Benchmark for Fe2As2O7·2H2O (P21/c)

Volume: calculated: r2SCAN+U 10.71 Å³/atom | lab: 10.61 Å³/atom (120 K, diffraction)